formula & symmetry & system & experiment & theory & remark & result \\
\hline
ZrHfGeN & R3m & ε_[0001] = +3%, uniaxial & - & PET-OMat-S (machine-learned potential) & - & volume 15.9 A^3/atom \\
W2IrNi & Pmm2 & - & - & DFT-PBE & - & density 17.83 g/cm³; average nearest-neighbour interatomic distance 2.688 Å; a-axis length 2.748 Å; length of lattice vector b 4.383 Å; lattice parameter c 4.783 Å; average Ni-site bond length (12 nearest neighbors) 2.724 Å \\
RuCo & Pm & +1.5% (001) biaxial strain & - & AM05 & - & computed bandgap 0.00 eV \\
vacancy-ordered double perovskite Cs2SnCl6 & Fm-3m & - & volume 30.97 Å³/atom (diffraction) & DFT (r2SCAN) & - & volume 32.0 A^3/atom \\
MoAsF & R3m & +1.5% uniaxial strain along [1-100] & - & rVV10 & doubtful & CBM effective mass 1.07 m_0 \\
zinc-blende Si0.5Ge0.5 & F-43m & -2.25% (001) biaxial strain & Si0.5Ge0.5 (alloy, amorphous): optical gap 1.45 eV (film, hydrogenated a-Si,Ge:H, about 50 at.% Ge, glow discharge, Tauc plot) & GFN1-xTB (tight binding) & - & computed bandgap 0.16 eV \\
Sr4ScNbO8 & C2/m & - & - & DFT-PBE & doubtful & hole eff. mass (directional harmonic avg.) 1.809 m_0 \\
ordered Sn0.5Si0.5O2 & Cc & - & - & DFT-PBE & - & volume 18.0 A^3/atom \\
ordered In0.2Ga0.4Al0.4Sb & Imm2 & at 6 gigapascals & - & PBE+D3 & - & computed bandgap 0.65 eV \\
NiY2SnS6 & P-6m2 & - & - & PW91 & doubtful: it includes the strain energy of another functional's geometry & formation energy from the elements -1.09 eV per atom \\
YPtAl & P-62m & - & - & DFT (LDA) & - & volume 18.8 A^3/atom \\
B20 AuBe & - & - & volume 12.71 Å³/atom (diffraction) & DFT (LDA) & - & volume 12.4 A^3/atom \\
Nb2CN & R-3m & - & - & DFT-PBEsol & - & a-axis length 3.126 Å; lattice parameter c 15.35 Å; density 8.126 g/cm³; average nearest-neighbour interatomic distance 2.188 Å; smallest first-neighbour distance of carbon 2.162 Å; longest C–X distance (X = first-shell neighbor) 2.162 Å \\
ordered Cd0.75Mg0.25Se0.75Te0.25 & P3m1 & ε_[11-20] = +1.5%, uniaxial & - & DFT-PBEsol & - & volume 29.5 A^3/atom \\
HfTi5C2N2 & C2 & - & - & vdW-DF2 & - & computed bandgap 0.00 eV \\
Sr2ZrRuO6 & I4/m & +2% (001) biaxial strain & - & DFT-PBEsol & - & volume 13.2 A^3/atom \\